Computed values

In2Ca (#194) / r²SCAN / calculated band gap: 0.0 eV
ZrOSe (#198) / r²SCAN / lattice thermal conductivity along a at 300 K by the Boltzmann equation in r2SCAN: 8.10 W/(m K) / lattice thermal conductivity along b at 300 K by the Boltzmann equation in r2SCAN: 8.10 W/(m K) / lattice thermal conductivity along c at 300 K by the Boltzmann equation in r2SCAN: 8.10 W/(m K) / free path beyond which half of the heat is carried at 300 K by the Boltzmann equation in r2SCAN: 49.2 nm / mean lattice thermal conductivity with one isotope of each element at 300 K by the Boltzmann equation in r2SCAN: 8.38 W/(m K) / share of the heat-carrying phonons' scattering that is by four-phonon collisions at 300 K by the Boltzmann equation in r2SCAN: 2.6 %
Rb2HfSi3O9 (P63/m) / HSE06 / formation energy: -3.0 eV per atom
VMgO3 (#63), temperature: 300 / PBEsol (remark: without scattering by spins) / lattice thermal conductivity in its best direction at 300 K by the Boltzmann equation in PBEsol: 11.77 W/(m K) / mean lattice thermal conductivity with one isotope of each element at 300 K by the Boltzmann equation in PBEsol: 10.68 W/(m K) / lattice thermal conductivity along a at 300 K by the Boltzmann equation in PBEsol: 11.77 W/(m K) / lattice thermal conductivity along b at 300 K by the Boltzmann equation in PBEsol: 9.09 W/(m K) / lattice thermal conductivity along c at 300 K by the Boltzmann equation in PBEsol: 11.01 W/(m K)
ScZr6N8 (Fm-3m) / r²SCAN / shear modulus: 170 GPa / Young's modulus: 412 GPa
spinel zinc gallate (#227), temperature: 300 / r²SCAN / lattice thermal conductivity in its best direction at 300 K by the Boltzmann equation in r2SCAN: 23.68 W/(m K) / mean lattice thermal conductivity with one isotope of each element at 300 K by the Boltzmann equation in r2SCAN: 24.14 W/(m K) / share of the heat-carrying phonons' scattering that is by four-phonon collisions at 300 K by the Boltzmann equation in r2SCAN: 4.3 % / free path beyond which half of the heat is carried at 300 K by the Boltzmann equation in r2SCAN: 181.5 nm / lattice thermal conductivity along a at 300 K by the Boltzmann equation in r2SCAN: 23.68 W/(m K) / lattice thermal conductivity along b at 300 K by the Boltzmann equation in r2SCAN: 23.68 W/(m K); vs lab value: thermal conductivity 22.9 W/(m K) (single crystal, 295 K, 2-omega method)
SnCdGeAsP (#1) / Meep, on r2SCAN with the gap of HSE06 / wire grid's extinction ratio at 193 nm: 17.4 dB / wire grid's transmittance at 193 nm: 32 %
(110)-oriented Al5FeTc4 surface (#47) / r²SCAN / surface energy: 1.6 J/m²